Simulation summary

## LaCo$_4$Ni in Cmmm, No. 65
r2SCAN results
net spin moment: 1.02 μB per atom

## W$_2$Mo, (001) film, ~14 Å thick, outermost W replaced by Nb
PBEsol results
⟨d$_{NN}$⟩: 2.706 Å
thickness between the outermost atoms: 12.49 Å
nearest-neighbour distance from a substitution site to the rest of the slab: 2.699 Å

## Ni2GeSi, (010) film, about 12 Å thick (on the ordered crystal's own axes)
PBE results
E$_{vac}$ − E$_F$: 4.37 eV

## ScIrSi$_3$ (100) in I4mm, No. 107, 4.1 Å thick layer
PBEsol results
density of states N(E) averaged over approximately E$_F$ ± 0.2 eV: 0.598 states/eV per atom

## HfSSe in P-3m1, No. 164, sheet, 4 ML
PBE+D3(BJ) results
valence band maximum below the vacuum level: 5.69 eV

## Cd$_3$ZnSe$_2$Te$_2$ (11-20) in P3m1, No. 156, 8.9 Å thick layer
PBE results
surface energy per unit area: 0.11 J/m²

## IrPt2NiAl4 in Pmm2, Cd substituting for Al (next to 6 Al, 2 Ir and 6 Pt), 6.25% Cd
PBE results
density of states N(E) averaged over approximately E$_F$ ± 0.4 eV: 0.363 states/eV per atom

## epsilon-Cu$_3$Sn in Pmmn, No. 59
PBEsol results
mean atomic volume: 13.9 A^3/atom
experiment: volume 14.05 Å³/atom (diffraction)

## Ta$_3$CN$_2$ in R32, No. 155, molybdenum-on-tantalum substitution (Mo$_\text{Ta}$), substituted fraction x = 1/12
r2SCAN results
unit cell dimension a: 5.132 Å
lattice parameter c: 8.603 Å
mean distance between the dopant and its 6 nearest neighbours: 2.229 Å
relative change in volume per atom: -0.691 %

## TiHfCN in R3m, No. 160
LDA results
density of states N(E) averaged over approximately E$_F$ ± 0.4 eV: 0.300 states/eV per atom

## TaRuSb in F-43m, No. 216, neutral vacancy on the antimony sublattice (V$_\text{Sb}$), 24-atom cell, chemical potentials of the pure elements
SevenNet-l3i5 (machine-learned potential) results
E$_f$: 2.48 eV

## MnFe$_2$Co$_2$ in Immm, No. 71
PET-OMat-S (machine-learned potential) results
remark: without LO-TO splitting
ω$_{max}$(Γ): 250 cm⁻¹

## Hf$_2$Ta$_2$S$_4$TeSe$_3$, sheet
PBE results
remark: doubtful
E$_{vac}$ − E$_F$: 4.94 eV

## Ga3Al5Sb8 in Cm
PBE+D3 results
directionally averaged hole effective mass (harmonic mean): 0.106 m₀

## Zn3Al2S6 in R3, Cl substituting for S (site 3 of 4), 1 in 18
r2SCAN results
unit cell dimension a: 6.592 Å
lattice parameter c: 18.47 Å
mean distance between the dopant and its 3 nearest neighbours: 2.410 Å
relative change in volume per atom: 1.844 %

## NbW$_3$ in Cmmm, No. 65
PBEsol results
mean atomic volume: 16.1 A^3/atom